Simulation summary

Formula & Symmetry & System & observed & Theory & Remark & Result \\
\hline
BaZnPb2 & I4/mmm & +1% uniaxial strain along [110] & - & r2SCAN-L & - & DOS near EF (about ±0.2 eV) 0.505 states/eV per atom \\
Ir3P2 & P-4m2 & - & - & optB86b-vdW & - & DOS near EF (about ±0.2 eV) 0.639 states/eV per atom \\
monoclinic AlPd2 & No. 12 & - & - & HISS & - & DOS near EF (about ±0.2 eV) 0.215 states/eV per atom \\
MAX-phase GaV2C & - & -2.4% biaxial strain parallel to (10-10) & - & HSEsol & - & DOS near EF (about ±0.2 eV) 0.406 states/eV per atom; E_strain 19.34 meV/atom; average in-plane stress (tensile positive) -11.88 GPa \\
tetragonal Co3Mn & No. 123 & - & Co0.75Mn0.25 (alloy, Fm-3m): ordered moment = 0.6 μB (for Co, average moment) & PBEsol & - & DOS near EF (about ±0.2 eV) 1.403 states/eV per atom; spin polarization near EF -31.52 %; largest single-site spin moment (m_max) 2.746 μ_B \\
orthorhombic Ga5Cu2Ba & No. 71 & - & - & r2SCAN & - & DOS near EF (about ±0.2 eV) 0.315 states/eV per atom; G_VRH 39.71 GPa; E_VRH 99.36 GPa; Poisson's ratio (Voigt–Reuss–Hill average) 0.251; speed of sound (longitudinal, polycrystalline) 4.192 km s⁻¹; S-wave velocity of the polycrystalline material 2.417 km s⁻¹ \\
rhombohedral InSc2S & No. 166 & uniaxial [1-100] strain of +3%, laterally clamped & - & WC & - & DOS near EF (about ±0.2 eV) 0.529 states/eV per atom; mean Fermi velocity ⟨vF⟩ 3.762 10⁵ m/s \\
Cu8SnGe & P422 & -0.5% uniaxial strain along [110] & - & r2SCAN+SOC & - & DOS near EF (about ±0.2 eV) 0.239 states/eV per atom; E_strain 0.128 meV/atom; uniaxial tensile stress (negative in compression) -0.560 GPa \\
orthorhombic ScSiGe & No. 63 & - & - & WC & doubtful & DOS near EF (about ±0.2 eV) 0.376 states/eV per atom \\
hexagonal W2N3 & No. 194 & - & - & r2SCAN+D3(BJ)-ATM & - & DOS near EF (about ±0.2 eV) 0.356 states/eV per atom \\
rhombohedral ZnCu2AgSc4 & No. 166 & - & - & rMS-RPBEl & - & DOS near EF (about ±0.2 eV) 0.680 states/eV per atom \\
tetragonal TaSiP & No. 129 & - & - & HSE06 & - & DOS near EF (about ±0.2 eV) 0.157 states/eV per atom \\
Mo6SnGa & P4/mmm & - & - & PBEsol & - & DOS near EF (about ±0.2 eV) 0.920 states/eV per atom; G_VRH 45.77 GPa; E_VRH 128.9 GPa; elastic tensor component C11 364.5 GPa; elastic tensor component C12 116.3 GPa; elastic tensor component C13 217.6 GPa \\
orthorhombic BiSc2Y2Se3 & No. 65 & lattice fixed to that of Y2Sc2BiTe3 & - & BEEF-vdW & - & DOS near EF (about ±0.2 eV) 0.669 states/eV per atom \\
tetragonal ZnCuLaGe2 & No. 119 & lattice fixed to that of SrCuZnGe2 & - & r2SCAN & - & DOS near EF (about ±0.2 eV) 0.422 states/eV per atom \\
tetragonal Ga4AgPd3Ca2 & No. 115 & - & - & mBEEF & - & DOS near EF (about ±0.2 eV) 0.495 states/eV per atom \\
SrCaIrRh3 & R3m & +3% biaxial strain in the (11-20) plane & - & vdW-DF3-opt2 & - & DOS near EF (about ±0.2 eV) 1.132 states/eV per atom \\
tetragonal MoSi2 & No. 123 & - & - & PBEsol & - & DOS near EF (about ±0.2 eV) 0.644 states/eV per atom; mean Fermi velocity ⟨vF⟩ 3.230 10⁵ m/s \\
monoclinic Ga5InAu2Sr2 & No. 5 & - & - & HSE06 & - & DOS near EF (about ±0.2 eV) 0.315 states/eV per atom \\
Y3Cu2Au & P4/mmm & - & - & HSEsol & - & DOS near EF (about ±0.2 eV) 0.456 states/eV per atom \\
hexagonal CrZr6As2 & No. 189 & 5 GPa & - & r2SCAN & - & DOS near EF (about ±0.2 eV) 0.766 states/eV per atom \\
Pt3Al & Pm-3m & +1.6% biaxial strain in the (110) plane & - & LAK & - & DOS near EF (about ±0.2 eV) 0.700 states/eV per atom; mean Fermi velocity ⟨vF⟩ 3.861 10⁵ m/s; E_strain 8.220 meV/atom; average in-plane stress (tensile positive) 5.336 GPa \\
tetragonal HgPt6Fe & No. 123 & - & - & rSCAN & - & DOS near EF (about ±0.2 eV) 0.728 states/eV per atom; spin polarization near EF 1.98 %; largest single-site spin moment (m_max) 3.484 μ_B \\
orthorhombic RhLi2O3 & No. 71 & - & - & PBEsol & - & DOS near EF (about ±0.2 eV) 0.481 states/eV per atom \\
monoclinic ReMo2SSe5 & No. 8 & 2 GPa & - & rev-vdW-DF2 & - & DOS near EF (about ±0.2 eV) 0.436 states/eV per atom \\
cubic CoCr2 & No. 227 & - & - & PBEsol & - & DOS near EF (about ±0.2 eV) 1.066 states/eV per atom \\
orthorhombic CuTbC2 & No. 38 & - & - & PBEsol+U & - & DOS near EF (about ±0.2 eV) 0.218 states/eV per atom; mean Fermi velocity ⟨vF⟩ 5.434 10⁵ m/s; spin polarization near EF -2.03 %; largest single-site spin moment (m_max) 5.940 μ_B \\
hexagonal CrZr6Sb2 & No. 189 & uniaxial [1-100] strain of -1.5%, laterally clamped & - & MVS & - & DOS near EF (about ±0.2 eV) 0.847 states/eV per atom \\
monoclinic CuAu3Re & No. 15 & -1% biaxial strain parallel to (100) & - & N12 & - & DOS near EF (about ±0.2 eV) 0.944 states/eV per atom; spin polarization near EF -6.96 %; largest single-site spin moment (m_max) 0.660 μ_B \\
ZnIr2Ge & Fm-3m & - & - & PBEsol+SOC & - & DOS near EF (about ±0.2 eV) 0.397 states/eV per atom \\
monoclinic Pt5Fe & No. 12 & - & - & PBEsol & - & DOS near EF (about ±0.2 eV) 1.050 states/eV per atom; spin polarization near EF -8.40 %; largest single-site spin moment (m_max) 3.130 μ_B \\
tetragonal SnNiPd2 & No. 129 & - & - & HSE06 & - & DOS near EF (about ±0.2 eV) 0.276 states/eV per atom; G_VRH 44.57 GPa; E_VRH 122.9 GPa; elastic tensor component C11 210.8 GPa; elastic tensor component C12 144.7 GPa; elastic tensor component C13 155.7 GPa \\